Calculated properties

Experiment gives Ag (P63/mmc) a volume of 17.81 Å³/atom (diffraction). Calculations on hcp Ag with PBEsol yield an average volume per atom of 16.7 Å³/atom.

Calculations on Mg2BaSb2 (space group P-3m1, trigonal) with LAK yield a CBM effective mass of 0.36 m₀.